Calculated properties

Calculations on the (110) surface plane of Ti4CrN5 (space group I4/mmm) (8.4 Å film) with LDA (remark: not the ground state) yield a total magnetic moment per atom of 0.27 μB per atom. With r²SCAN, we obtain for the (101) surface plane of Ca5Mg4Y (space group P4/mmm) (11.4 Å film) an average nearest-neighbor distance ⟨dNN⟩ of 3.434 Å, a film thickness measured between the outermost atomic centers of 10.50 Å and a min. internuclear distance of 3.302 Å. With HSE06, we obtain for Mg4Zn3CdS8 (space group P1) a hole eff. mass (directional harmonic avg.) of 0.576 m_0 and an energy of mixing ΔE_mix (reference states: MgCdS2 and MgZnS2, both in space group Cm) of 2.795 meV per atom. Calculations on ScIn2CrO6 (space group R3) with WC yield a maximum atom-resolved spin moment of 2.581 μ_B. Calculations on the (11-20) surface plane of W2Al (space group P-3m1) (6.6 Å film) with PBEsol yield a DOS within ~0.2 eV of EF of 0.654 states/eV per atom. Calculations on the neutral O self-interstitial in UO2 (space group Fm-3m) (24-atom cell) with SCAN+rVV10 yield a net spin magnetization integrated over the cell of 14 μ_B and a maximum atom-resolved spin moment of 1.935 μ_B. With r²SCAN, we obtain for Y4FeZn3 (space group P4/mmm) (remark: doubtful: the run may have ended in a false, metastable or unconverged electronic or spin state) a DOS within ~0.4 eV of EF of 0.929 states/eV per atom and a spin polarisation of the electronic states near the Fermi level of -26.19 %. With LDA, we obtain for the (100) surface plane of PdPtGe (space group I-4m2) (7.9 Å film) a DOS within ~0.2 eV of EF of 0.623 states/eV per atom. Calculations on Cd3Zn2S5 (space group Imm2) with WC yield a calculated largest Eg near the Fermi energy of 1.202 eV and a calculated HOMO-LUMO gap of 1.202 eV. With PBEsol, we obtain for Ti on the Sc site in Sc2Pt9Ni (space group P4/mmm) (1 in 4) (remark: doubtful) a spin polarisation of the electronic states near the Fermi level of -13.35 %, a net spin magnetization integrated over the cell of 2.292 μ_B and a maximum atom-resolved spin moment of 0.651 μ_B. Calculations on the (010) surface plane of NaCa3Bi2H (space group Immm) (9.4 Å film) with HSE06 yield an electron affinity of 2.01 eV. Calculations on the (101) surface of NaReO4 (space group I41/a) (9.8 Å film) with r²SCAN yield an average nearest-neighbor distance ⟨dNN⟩ of 1.849 Å, a film thickness measured between the outermost atomic centers of 8.524 Å and a min. internuclear distance of 1.732 Å. Calculations on the (110) surface plane of Rh8Ni (space group I4/mmm) (22.5 Å film) with HSE03 (remark: doubtful: it includes the strain energy of another functional's geometry) yield a surface energy γ of 2.55 J/m². With r²SCAN+D3(BJ), we obtain for the (100) surface plane of SnSi4C2Ge3 (space group Imm2) (7.0 Å film) an ionization energy of 4.85 eV. With HSE06, we obtain for TiW7 (space group Im-3m) a DOS within ~0.4 eV of EF of 0.362 states/eV per atom. With PET-OMat-S (machine-learned potential), we obtain for LaZr2Sn (space group Cmcm) a Hill shear modulus of 26.42 GPa, a VRH-averaged elastic modulus E of 69.33 GPa, a Poisson's ratio (Voigt–Reuss–Hill average) of 0.312, a longitudinal wave velocity of the polycrystalline aggregate of 3.840 km/s, an aggregate shear-wave velocity VS of 2.007 km/s and a Debye temperature (elastic) of 220.5 K. Calculations on B on the C site in Hf4AuC2S (space group P-6m2) (1 in 8) with r²SCAN+SOC (remark: doubtful: it includes the strain energy of another functional's geometry) yield a substitution energy of 0.79 eV. Calculations on Rh4Co (space group C2/m) with PBEsol yield an enthalpy of formation of 0.04 eV atom⁻¹. Calculations on the (0001) surface plane of Ta4Nb3 (space group R-3m) (6.6 Å film) with r²SCAN+SOC yield a DOS within ~0.2 eV of EF of 1.019 states/eV per atom. Calculations on Co3Pd2 (space group P-6m2) with MACE-MPA-0 (machine-learned potential) yield an enthalpy of formation of 0.08 eV atom⁻¹. With HSE06, we obtain for a neutral W vacancy defect in WTiC2 (space group Pmm2) (32-atom cell, from the pure elements) (remark: doubtful: it includes the strain energy of another functional's geometry) a defect formation energy of 4.59 eV. With SevenNet-l3i5 (machine-learned potential), we obtain for Ta on the Te site in a sheet of TeSe2 (1 in 16) a substitution energy of -2.88 eV. With HISS, we obtain for SrGa2Se2Te2 (space group Cccm) a calculated largest Eg near the Fermi energy of 2.024 eV and a calculated HOMO-LUMO gap of 2.024 eV. Calculations on Si2C (space group I41/amd) with BLYP (remark: doubtful: it includes the strain energy of another functional's geometry) yield an enthalpy of formation of 0.22 eV atom⁻¹. With SevenNet-0 (machine-learned potential), we obtain for Ti2W10AlCu3 (space group Fmm2) a Hill shear modulus of 93.50 GPa, a VRH-averaged elastic modulus E of 252.2 GPa, a largest normal-mode wavenumber at the simulation cell's Brillouin-zone center of 342.9 1/cm, an energy of mixing ΔE_mix (reference states: TiW5Al2 and TiW5Cu2, both in space group P-4m2) of -29.70 meV per atom, a Poisson's ratio (Voigt–Reuss–Hill average) of 0.349 and a longitudinal wave velocity of the polycrystalline aggregate of 5.217 km/s. Calculations on the (110) surface of Zr2MnCu (space group P4/mmm) (9.0 Å film) with TASK yield a DOS within ~0.2 eV of EF of 0.849 states/eV per atom. Calculations on the (100) surface plane of Sn5SSe4 (space group C2/m) (12.1 Å film) with HSE06 (remark: doubtful: the cells may differ in a second way, such as a distortion that only some of them made, so their differences needn't come from the stated change) yield a calculated Eg of 1.17 eV. Calculations on a sheet of Zr2S3Se (space group Pmn21) (2 layers) with r²SCAN+D3(BJ) (remark: doubtful) yield an ionization energy of 6.45 eV. In the lab, ZrS1.5Se0.5 (alloy, P-3m1) shows an ionisation energy of 6.74 eV ((001) face, photoemission threshold). With r²SCAN, we obtain for TiPtCoCu (space group P2_1/m) an average nearest-neighbor distance around Cu (CN = 12) of 2.618 Å and an average nearest-neighbor distance around Co (CN = 12) of 2.637 Å. Calculations on the (100) surface plane of Y5SnSe4 (space group I4/m) (4.6 Å film) with r²SCAN (remark: doubtful) yield a DOS within ~0.2 eV of EF of 0.407 states/eV per atom. Calculations on Zn on the Cd site in stannite-type Cu2CdSiTe4 (1 in 4) with TPSSh yield a calculated largest Eg near the Fermi energy of 1.051 eV and a calculated HOMO-LUMO gap of 1.051 eV. With vdW-DF3-opt1, we obtain for Rb2SnZn2Te4 (space group C2/m) a calculated lowest direct band-gap energy E_dir of 0.820 eV.